[LDA] rhombohedral NdOF (R-3m): net moment = 1.00 μB per atom
[PET-OMat-S (machine-learned potential)] AlCu₂Hf (P4mm), cell parameters taken from TiCu₂Al: lowest optical phonon at the zone centre (negative if imaginary) = 131.8 cm⁻¹
[LDA] ZrO₂ (P4₂/nmc): volume = 10.8 Å³ per atom [experiment: volume 11.13 Å³/atom (diffraction)]
[PBEsol] NiCoFe (P3m1): net moment = 1.63 μB per atom [experiment: Fe0.333Co0.333Ni0.333 (alloy, Fm-3m): saturation moment per atom 1.702 μB (5 K, SQUID magnetometry)]
[GW (G₀W₀@PBE)] WZ InP, -3% (11-20) biaxial strain: calculated band gap = 1.40 eV [experiment: InP (P63mc): band gap 1.42 eV (nanostructure, 300 K, photoluminescence)]
[HSE06@PBE] AlGa₂N₃ (I-4m2), sheared by +1.5% between the [100] and [001] axes: calculated smallest direct gap = 3.735 eV [experiment: AlGa2N3 (alloy, P63mc): band gap 4.09 eV (film, photoluminescence peak)]
[PBE] CdSe (Fm-3m), +3.6% uniaxial strain along [111]: lowest optical phonon at the zone centre (negative if imaginary) = 73.84 cm⁻¹
[PBE] InGaAlN3 (Cm), +2.4% biaxial strain in the (010) plane, other dimensions held: mean electron mass = 0.13 electron masses
[WC] Zn₂SSe, two-dimensional crystal: lowest optical phonon at the zone centre (negative if imaginary) = 62.60 cm⁻¹
[PBEsol] PdNi (P-6m2): Drude plasma energy (along c) = 6.059 eV, resistivity times mean free path, ρλ (mean over directions) = 5.316 10⁻¹⁶ Ω m², resistivity times mean free path, ρλ (in the basal plane) = 5.708 10⁻¹⁶ Ω m², resistivity times mean free path, ρλ (along c) = 4.674 10⁻¹⁶ Ω m², Poisson's ratio (Hill average) = 0.358, longitudinal speed of sound in a polycrystal = 5.210 km/s
[r²SCAN+rVV10] AgNaSe (P4/nmm): bulk modulus = 43 GPa
[r2SCAN] NiCo₃Si₈ (C2/m), +0.5% uniaxial deformation along [010]: longest distance from Co to its first shell of neighbours = 2.313 Å, mean transverse strain = -0.148 %
[HSE06+D3(BJ)-ATM] Nb₂Hg₂O₇ (Fd-3m): calculated smallest direct gap = 2.687 eV
[r2SCAN] FeBiO₃ (R3c) (remark: not the ground state): net moment = 0.94 μB per atom [experiment: FeBiO3 (perovskite): saturation moment per atom 0.01 μB (in a saturating field, 5 K, weak ferromagnetism of canted antiferromagnet, epitaxial film, SQUID magnetometry)]
[PBE] cubic perovskite TiBaO₃: mean electron mass = 0.59 electron masses [experiment: TiBaO3 (P4mm): electron mass 6.5 m_e (n-type)]
[RPBE] Al₂Ga₃InN₆ (Cm): mean electron mass = 0.20 electron masses
[PBEsol] 21R-SiC (remark: doubtful: it includes the strain energy of another functional's geometry): energy of formation = -0.27 eV per atom [experiment: SiC (F-43m): formation enthalpy -73.1 kJ/mol (give or take 0.033, at 298 K)]
[PBE+D3(BJ)] Ga₃AlB₄N₄P₄ (P-6m2), +1% (0001) biaxial strain: volume = 15.0 Å³ per atom
[r2SCAN] Hf₃WO₈ (P2/m): energy of formation = -3.31 eV per atom
[r²SCAN+rVV10] In2Al4N3Sb3 (P3m1), at 6 GPa: change in volume = -6.617 %
[r2SCAN] SnSb2Se2Te2, sheet, +3.2% uniaxial strain along a shortest lattice vector: energy relative to the unstrained cell = 5.273 meV/atom, uniaxial stress, positive in tension = 2.445 N/m
[PBEsol] NiV2O6, sheet: hole mass (harmonic mean over directions) = 2.685 m_e, largest spin moment on one atom = 1.449 μB
[PET-OMAD-S (machine-learned potential)] ZnSn₄Se₅ (I4/mmm), P = 2 GPa: volume = 24.0 Å³ per atom
[PBEsol] Al₅InP₆ (P3m1): density = 2.839 g/cm³, mean distance to the nearest neighbour = 2.377 Å, lattice constant a = 3.915 Å, lattice constant c = 19.19 Å, mean distance from the P site to its 4 nearest neighbours = 2.399 Å